Simulation summary

Q: What does SevenNet-l3i5 (machine-learned potential) give for CsKSn2Cl6 (P4/mmm)?
A: The volume is 35.1 Å³/atom.

Q: What does PBE+U give for filled skutterudite EuOs4Sb12?
A: The unit cell dimension a is 9.439 angstrom.
Experiment gives EuOs4Sb12 (Im-3) a = 9.325 Å (single crystal, 296 K, single-crystal X-ray diffraction).

Task: estimate the r²SCAN result for ordered Si0.5Ge0.3Sn0.2 (R3m) (-1.2% strain applied along the [0001] axis).
Answer: average strain perpendicular to the loading direction 0.216 %

Q: What does SevenNet-0 (machine-learned potential) give for IrAg3N (Pm-3m)?
A: The longitudinal wave speed c_L in a polycrystal is 3.826 km s⁻¹, the v_t (polycrystal) is 1.437 km s⁻¹ and the θ_D from the mean sound velocity is 194.8 K.

Q: What does PBEsol give for germanium selenide (Fm-3m) (lattice fixed to that of SnSe) (remark: doubtful: the gap is so narrow that the bands may be inverted)?
A: The directionally averaged hole effective mass (harmonic mean) is 0.086 m₀.

Task: estimate the SevenNet-l3i5 (machine-learned potential) result for Nb2CN (Pmmm) (Pmmm-type ordering).
Answer: E_form -0.74 eV/atom

Q: What does PBEsol give for rocksalt chromium nitride (Fm-3m) (remark: not the ground state)?
A: The net spin moment is 0.93 μ_B/atom.

Task: estimate the PBE result for SrSc2Si2 (P4mm).
Answer: mass density 2.444 g/cc, ⟨d_NN⟩ 2.744 angstrom, unit cell dimension a 4.799 angstrom, lattice parameter c 6.894 angstrom and avg. 1NN shell distance (Sr site) 3.066 angstrom

Task: estimate the PBE+D3(BJ) result for arsenic telluride (C2/m) (uniaxially strained by +1.6% along [100], zero transverse strain).
Answer: elastic strain energy 1.178 meV/atom and σ (uniaxial, tension positive) 0.829 GPa

Task: estimate the PET-OMAD-S (machine-learned potential) result for WNbCSi (R3m).
Answer: elastic stiffness constant C11 208.2 GPa, elastic stiffness constant C12 146.6 GPa, elastic stiffness constant C13 201.9 GPa, elastic stiffness constant C33 332.1 GPa and elastic stiffness constant C44 -39.39 GPa

Q: What does PBE give for CuBiTe2 (R3m)?
A: The volume is 33.7 Å³/atom.

Task: estimate the PET-MAD-S 1.6+D3(BJ) (machine-learned potential) result for aluminum thiophosphate (I222).
Answer: volume 24.6 Å³/atom
In experiments on AlPS4 (P222), the volume is 23.99 Å³/atom (diffraction).

Task: estimate the PBE result for ScInAl2N4 (I-42m).
Answer: relative energy E_rel (reference: I-4 ordering) 32.48 meV/atom

Task: estimate the PBE result for InGaAlAs3 (P3m1).
Answer: volume 25.6 Å³/atom

Task: estimate the MACE-MPA-0 (machine-learned potential) result for wurtzite indium arsenide (P63mc).
Answer: volume 29.7 Å³/atom
Experiment gives InAs (F-43m) a volume of 27.79 Å³/atom (diffraction).

Task: estimate the PBE0 result for CuAlCr4S8 (F-43m) (-1.5% (001) biaxial strain).
Answer: net spin moment 0.86 μ_B/atom

Q: What does PBEsol give for YNiSi3 (Cmmm) (remark: doubtful)?
A: The electronic DOS in a window of about ±0.2 eV centered on the Fermi energy is 0.275 states/eV per atom.

Q: What does PBE give for MgCdSn2Se4 (Cmmm)?
A: The E_form is -0.60 eV/atom.

Q: What does r²SCAN give for NaLaSn2O6 (Fm-3m) (at 7.5 GPa) (remark: doubtful)?
A: The directionally averaged hole effective mass (harmonic mean) is 1.165 m₀.

Q: What does PET-OMAD-S (machine-learned potential) give for HfTiSiGe (Pmm2)?
A: The volume is 16.4 Å³/atom.

Q: What does HSE06 give for SiGe7 (P-43m) (+2% biaxial strain in the (110) plane, other dimensions held) (remark: doubtful: the step to a band edge, which was taken from another method's bands, may not hold here)?
A: The calculated E_gap is 0.44 eV.

Q: What does PBE0 give for Ge2SiN4 (R3m)?
A: The calculated minimum direct band gap is 3.869 eV.

Task: estimate the PBEsol result for C15 HfZn2 (Fd-3m).
Answer: unit cell dimension a 7.231 angstrom, mass density 10.87 g/cc, ⟨d_NN⟩ 2.704 angstrom, shortest Zn–neighbor distance in the first coordination shell 2.556 angstrom and largest Zn–ligand distance in the first coordination shell 2.556 angstrom
Experiment gives HfZn2 (Fd-3m) a = 7.32 Å (diffraction).

Q: What does r²SCAN give for Mn3Ni3Sn2 (Pm) (-1.2% strain applied along the [100] axis)?
A: The net spin moment is 0.60 μ_B/atom.
Measurements on unstrained Ni1.5Mn1.5Sn (alloy, Fm-3m) find a saturation moment per atom of 1 μB (3 K, SQUID M(H) extrapolated from 7 T to zero field).